Q: What does optB88-vdW give for ReSSe (R3m)?
A: The volume is 19 Å³/atom.

Task: estimate the r2SCAN meta-GGA result for GaInTeSe (P2/m) (at 1 GPa).
Answer: volume 25 Å³/atom

Q: What does PBE+D3 give for Na<sub>2</sub>CO<sub>3</sub> (C2/m) (+1% uniaxial strain along [001])?
A: The volume is 12 Å³/atom.
In experiments on unstrained Na2CO3 (C2/m), the volume is 11.56 Å³/atom (295 K, diffraction).

Task: estimate the PBE+D3(BJ) result for MgGeO<sub>2</sub> (Amm2).
Answer: volume 12 Å³/atom